RbCs4F5 in C2/m by r2SCAN → static dielectric constant 8.0
tetragonal AgAl intermetallic in P4/nmm by r2SCAN → DOS near E_F (about ±0.4 eV) 0.227 states/eV per atom, maximum zone-centre phonon frequency ω_max of the modelled cell 303.8 cm^-1
tetragonal hafnium silicate in I4_1/amd, +3% isotropic strain within the (001) plane by r2SCAN → lowest Γ-point phonon frequency excluding acoustic modes (imaginary reported as negative) 154.2 cm^-1, isotropic average of the lattice thermal conductivity tensor at room temperature 14.42 W m⁻¹ K⁻¹, phonon thermal conductivity perpendicular to the c-axis at room temperature 12.52 W m⁻¹ K⁻¹, c-axis lattice thermal conductivity at room temperature 18.21 W m⁻¹ K⁻¹, mean κ_lat of the monoisotopic crystal at room temperature 14.51 W m⁻¹ K⁻¹; vs expt.: unstrained HfSiO4 (I41/amd): thermal conductivity = 11 W/(m K) (polycrystal, 295 K)
C11b Ti2Pd, +0.75% isotropic strain within the (110) plane by HSE06 → DOS near E_F (about ±0.2 eV) 0.478 states/eV per atom, Fermi velocity averaged over the Fermi surface 5.572 10⁵ m/s, energy relative to the unstrained structure 1.483 meV atom⁻¹, mean biaxial stress (tension positive) 1.888 GPa
Hf2PtNiGe2 in R3m, on the lattice of Ti2PtNiGe2 by CAM-B3LYP → calculated E_g (direct) 4.374 eV
tetragonal potassium indium sulfide KInS2 in I-4m2 by LDA → reciprocal of the direction-averaged inverse hole effective mass 1.040 m0
orthorhombic yttrium nickel silicide YNi4Si in Cmmm by HISS (remark: without LO-TO splitting) → highest-frequency Γ mode without LO–TO splitting 392 cm^-1
TaCuGa2 in P4/mmm by LDA (remark: without LO-TO splitting) → highest-frequency Γ mode without LO–TO splitting 248 cm^-1